DFT results

compound	space group	experiment	method	result
V6PtAu	Pm-3	-	DFT (r2SCAN)	imaginary part of the interband dielectric function at 3 eV 17; imaginary part of the interband dielectric function at 5 eV 8.2
InGeTe3	P-31m	-	r2SCAN+rVV10	number of electrons in occupied 5s states per Te atom 1.8; centre of gravity of the occupied Te 5s states with respect to the top of the valence band -10.61 eV; number of electrons in occupied 5p states per Te atom 4.2; centre of gravity of the occupied Te 5p states with respect to the top of the valence band -2.15 eV
covellite CuS	-	CuS (P63/mmc): plasma energy = 4.02 eV (nanostructure, Drude fit)	DFT (r2SCAN)	bare intraband plasma frequency ħω_p 3.42 eV; unscreened plasma energy (minimum over polarisation directions) 1.42 eV; lowest plasmon frequency 1.77 eV; transparency window width above the plasmon energy 0.54 eV; solar-weighted absorptance of an optically thick sample 60 %; visible light transmission (VLT) through a 10 nm film 71 %
lanthanum yttrium sulfide (LaYS2)	R3m	-	DFT (r2SCAN)	mean Bader charge on lanthanum atoms 1.32 e; mean Bader charge on yttrium atoms 1.81 e; mean Bader charge on sulfur atoms -1.56 e
niobium sulfide (NbS2)	P1	-	r2SCAN+rVV10	4d-projected local density of states at the Fermi level per eV per niobium atom 1.05; 3p-projected local density of states at the Fermi level per eV per sulfur atom 0.18
Nb-Co-Au compound Nb2CoAu	P4/mmm	-	DFT (r2SCAN)	density of states at the Fermi level with spin-orbit coupling 0.74 per eV per atom
Fe-Bi compound FeBi2	I4/mcm	-	DFT (r2SCAN)	worst-axis ρ0λ 26.6 ×10⁻¹⁶ Ω m²
Ba7AgSb2O2	I4/mmm	-	r2SCAN+rVV10	electric field gradient Vzz at O 3.00 ×10²¹ V/m²; EFG asymmetry parameter η at the O site 0.18; O NQCC (absolute value) 1.86 MHz; O NQR frequency ν_NQR (highest line) 0.553 MHz